Simulation summary

SiC in I-4m2, under +1% of biaxial strain in the (001) plane by PBEsol → a-axis lattice constant 3.113 Å, unit-cell parameter c 4.328 Å
Y2CH2 in P-3m1 by PBEsol (remark: doubtful) → DOS within ~0.2 eV of E_F 0.102 states/eV per atom
MoAl₅ in P6₃22 by PBEsol → volume 15.2 Å^3/atom [experimental value: volume = 15.43 Å³/atom (diffraction)]
In₃P₂As in I-4m2, neutral As-on-In antisite (next to 4 P), 30-atom cell, from the pure elements by r2SCAN+D3(BJ) (remark: doubtful: it includes the strain energy of another functional's geometry) → E_form 2.23 eV
In₂Ga₂P₃As in Pmm2, neutral As-on-P antisite (site 2 of 2), 32-atom cell, from the pure elements by MACE-MPA-0 (machine-learned potential) → E_form 0.09 eV
ZrSn2S6 in C2/m, sheet, 1 layer by r2SCAN+D3(BJ) → cleaving energy 0.29 J/m^2
PbSnO₂ in P4mm, isolated sheet, 1 layer by PBE0@PBE → calculated smallest direct gap 4.239 eV
K₄AgAuP₂ in C2/m by PET-MAD-S 1.6+D3(BJ) (machine-learned potential) → volume 26.9 Å^3/atom